Computed values

At the r²SCAN level, L12 LaSn3 (Pm-3m) shows a magnetic moment per atom of 0.0 μ_B/atom.
At the r²SCAN level, FeRuIr intermetallic (Amm2) shows a magnetic moment per atom of 0.0 μ_B/atom.
According to GGA-PBE, CePd2In intermetallic (P63/mmc) has a magnetic moment per atom of 0.2 μ_B/atom.
According to r²SCAN, Ca5Rh6Ge6 (calcium rhodium germanide) (Im-3m) has a magnetic moment per atom of 0.0 μ_B/atom.
At the r²SCAN level, MnB4O5N2 (Imm2) shows a magnetic moment per atom of 0.0 μ_B/atom.
According to r²SCAN+U, RuVO5 (Cc) has a magnetic moment per atom of 0.0 μ_B/atom.
At the r²SCAN level, Cs2Cu3Si3P6 (R32) shows a magnetic moment per atom of 0.0 μ_B/atom.
According to GGA-PBE, ScCo3BeB (scandium cobalt beryllium boride) (P6/mmm) has a magnetic moment per atom of 0.1 μ_B/atom.
At the r²SCAN level, Ti3VO8 (titanium vanadium oxide) (Cmmm) shows a magnetic moment per atom of 0.0 μ_B/atom.
According to GGA-PBE, MgMn6Ge6 (magnesium manganese germanide) (P6/mmm) has a magnetic moment per atom of 0.9 μ_B/atom. Experiment gives it a saturation moment per atom of 0.9385 μB (polycrystal, in a saturating field, 5 K, magnetisation at 9 T).
At the r²SCAN+U+rVV10 level, NaVMoCl6 (P312) shows a magnetic moment per atom of 0.7 μ_B/atom.
According to HSE, YCuMgS3 (Cmcm) has a magnetic moment per atom of 0.0 μ_B/atom.
At the GGA-PBE level, RuAl6 intermetallic (Cmcm) shows a magnetic moment per atom of 0.0 μ_B/atom.
According to r²SCAN+rVV10, Mg2CdMnTe4 (Pnma) has a magnetic moment per atom of 0.0 μ_B/atom.
According to HSE, Cu2PdCl4 (copper palladium chloride) (Cmce) has a magnetic moment per atom of 0.0 μ_B/atom.
According to r²SCAN, MnRhH2 (manganese rhodium hydride) (P4/mmm) has a magnetic moment per atom of 0.0 μ_B/atom.